Calculated properties

ordered Ba0.5Sr0.5RuO3 (space group P63/mmc, hexagonal) | r2SCAN | V/N 13 Å³ per atom
hexagonal Al4SiC4, at a pressure of 3 GPa | r2SCAN | V/N 11 Å³ per atom [measured: Al4SiC4 (P63mc) at ambient pressure: volume 11.20 Å³/atom (298 K, diffraction)]